According to r²SCAN, cubic Cs2 F6 Si1 (Fm-3m, No. 225) has a theoretical direct gap E<sub>g</sub>^dir of 8.09 eV.

According to r²SCAN, half-Heusler LiMgBi has a theoretical direct gap E<sub>g</sub>^dir of 1.08 eV. As measured, LiMgBi (F-43m) has a band gap of 0.4 eV (antifluorite type).

At the HSE level, KSbSe2 (R-3m) shows a theoretical direct gap E<sub>g</sub>^dir of 1.67 eV.

According to HSE, double perovskite Ba<sub>2</sub>YSbO<sub>6</sub> (Fm-3m, No. 225) has a theoretical direct gap E<sub>g</sub>^dir of 5.73 eV.

At the HSE level, elpasolite Cs<sub>2</sub>KAlF<sub>6</sub> shows a theoretical direct gap E<sub>g</sub>^dir of 9.20 eV.

According to HSE, α-TiNBr (Pmmn) has a theoretical direct gap E<sub>g</sub>^dir of 1.60 eV.

At the HSE level, cubic Pt1 Sb1 Y1 (F-43m, No. 216) shows a theoretical direct gap E<sub>g</sub>^dir of 0.89 eV. In the lab, it shows a band gap of 0.16 eV (high-temperature resistivity).

At the HSE level, alpha-CsPbI3 (Pm-3m) shows a theoretical direct gap E<sub>g</sub>^dir of 1.76 eV.

At the r²SCAN level, YAgS2 (R3m) shows a theoretical direct gap E<sub>g</sub>^dir of 2.74 eV.

According to HSE, trigonal F6 Ge1 Rb2 (P-3m1, No. 164) has a theoretical direct gap E<sub>g</sub>^dir of 8.83 eV.

At the r²SCAN level, trigonal F6 Pb1 Rb2 (P-3m1, No. 164) shows a theoretical direct gap E<sub>g</sub>^dir of 4.42 eV.

At the r²SCAN level, trigonal As2 La1 Li3 (P-3m1, No. 164) shows a theoretical direct gap E<sub>g</sub>^dir of 1.21 eV.